r²SCAN run on Zr32C31 (Pm-3m, #221) finished: energy of formation = -1.00 eV per atom
GGA-PBEsol run on CsCu4Se3 (P4/mmm, #123) finished: energy of formation = -0.36 eV per atom
r2SCAN+rVV10 run on Pr4Pt3Te (P63/mmc) finished: energy of formation = -1.24 eV per atom
r²SCAN run on HoPtSn (P-62m) finished: energy of formation = -1.20 eV per atom
r²SCAN run on V6Mo5Rh (Immm, #71) finished: energy of formation = -0.22 eV per atom
r²SCAN run on Ca2Co4Ge3P (P4mm) finished: energy of formation = -0.52 eV per atom
r²SCAN run on Hf2NbAl (Cmcm) finished: energy of formation = -0.24 eV per atom
r2SCAN+rVV10 run on Re2SeS3 (P-1, #2) finished: energy of formation = -0.62 eV per atom
r2SCAN+rVV10 run on Bi4InSe7 (R-3m) finished: energy of formation = -0.47 eV per atom
r2SCAN+rVV10 run on Sc4SbTe3 (P-3m1, #164) finished: energy of formation = -1.32 eV per atom
r²SCAN run on Sr2La2Cr3SbO12 (C2/m, #12) finished: energy of formation = -2.87 eV per atom
HSE06 run on BN (F-43m) finished: energy of formation = -1.29 eV per atom [measured: formation enthalpy = -266.1 kJ/mol (cubic (c-BN), 298 K)]
r²SCAN run on V4AlSiC2 (P-6m2, #187) finished: energy of formation = -0.59 eV per atom
r²SCAN run on HoScOs (P-62m) finished: energy of formation = -0.38 eV per atom
vdW-DF-cx run on trigonal BaSi2 (P-3m1) finished: energy of formation = -0.45 eV per atom [measured: BaSi2 (Pnma): formation enthalpy = -140 kJ/mol (powder, Knudsen effusion vapour pressures)]
r²SCAN run on GeF2 (P212121, #19) finished: energy of formation = -2.18 eV per atom [measured: formation enthalpy = -157.35 kcal/mol (298 K)]